DFT results

When Hg₅Cd₂Se₇ in R3m is calculated with Stillinger-Weber (force field), the bulk modulus K is 52 GPa. When graphite (C) in P63/mmc is calculated with rVV10, the bulk modulus K is 156 GPa. Experiment gives C (P63/mmc) a bulk modulus of 33.8 GPa (graphite, 298 K, X-ray compression). We ran PET-OMat-S+D3(BJ) (machine-learned potential) on TiSiC₂ in R3m and found that its bulk modulus K is 181 GPa. We ran rev-vdW-DF2 on HgPbS₂ in R3m and found that its bulk modulus K is 39 GPa. We ran r2SCAN+D3(BJ)-ATM on stishovite (silica) in P4₂/mnm and found that its bulk modulus K is 316 GPa. Measurements on it find a bulk modulus of 313 GPa (stishovite). We ran PET-OMat-S (machine-learned potential) on Ni₂Pd₂SiGe₃ in Pm and found that its bulk modulus K is 128 GPa. We ran GFN1-xTB (tight binding) on wurtzite beryllium selenide in P6₃mc and found that its bulk modulus K is 89 GPa. When BeSe (zinc blende (B3), F-43m) is measured, the bulk modulus is 92.2 GPa (powder, 300 K). We ran MACE-MPA-0 (machine-learned potential) on RuVHf₂ in P4/mmm and found that its bulk modulus K is 144 GPa. When W₆Ti in Fmmm is calculated with PET-OMAD-S (machine-learned potential), the bulk modulus K is 257 GPa. We ran SevenNet-0 (machine-learned potential) on BiInSc₂O₆ in Cm and found that its bulk modulus K is 112 GPa. We ran PBE on Cs₂BrI in P4/mmm and found that its bulk modulus K is 11 GPa. When Hg₅SeTe₄ in Imm2 is calculated with Stillinger-Weber (force field), the bulk modulus K is 44 GPa. We ran PBE on fcc titanium and found that its bulk modulus K is 109 GPa. Experimentally, Ti (hcp, P63/mmc) has a bulk modulus of 108 GPa. We ran PET-OMAD-S (machine-learned potential) on W₂NbTaSe₈ in Pm and found that its bulk modulus K is 87 GPa. We ran vdW-DF-cx on KHgCl3 in Pm-3m and found that its bulk modulus K is 44 GPa. When B₃P₂N in Cmc2₁ is calculated with PBEsol, the bulk modulus K is 204 GPa. We ran SevenNet-0+D3(BJ) (machine-learned potential) on Ga₂SeS in P6̄m2 and found that its bulk modulus K is 27 GPa. When B1 zinc oxide is calculated with CHGNet 0.3.0 (machine-learned potential), the bulk modulus K is 155 GPa. When it is measured, the bulk modulus is 202.5 GPa (powder, 300 K, high-pressure X-ray diffraction). We ran PET-OMat-S (machine-learned potential) on CuAuAs in P4/nmm and found that its bulk modulus K is 101 GPa. We ran PBEsol on GaInP₂ in P3m1 and found that its bulk modulus K is 73 GPa. When CaAg₂O₂ in C2/c is calculated with MACE-MPA-0 (machine-learned potential), the bulk modulus K is 37 GPa. We ran MACE-MPA-0 (machine-learned potential) on Ti₂CSi in Pmm2 and found that its bulk modulus K is 124 GPa. When zirconium silicate in Cmmm is calculated with PET-MAD-S 1.6 (machine-learned potential), the bulk modulus K is 251 GPa. In experiments on ZrSiO4 (zircon, I41/amd), the bulk modulus is 227 GPa (single crystal, linear P-V fit, static compression XRD). We ran PET-OMAD-S (machine-learned potential) on GaCsSeTe in Fmmm and found that its bulk modulus K is 20 GPa. When GaZnFe₆ in P2/m is calculated with MACE-MPA-0 (machine-learned potential), the bulk modulus K is 154 GPa. We ran PET-OMat-S (machine-learned potential) on NbTaC in Pm and found that its bulk modulus K is 220 GPa. We ran EAM (force field) on Ni₂PdCo₃ in P3m1 and found that its bulk modulus K is 174 GPa. We ran LDA+U on KLaTi2O6 in Fm-3m and found that its bulk modulus K is 208 GPa. We ran PBEsol on K2AgInBr6 in Fm-3m and found that its bulk modulus K is 28 GPa. When NiPtCoFe in Pmmm is calculated with PET-OMat-S (machine-learned potential), the bulk modulus K is 178 GPa. We ran LDA on trigonal tellurium and found that its bulk modulus K is 41 GPa. When Te (P3121) is measured, the bulk modulus is 22 GPa (trigonal). When Janus SnSSe is calculated with PBE+D3(BJ), the bulk modulus K is 35 GPa.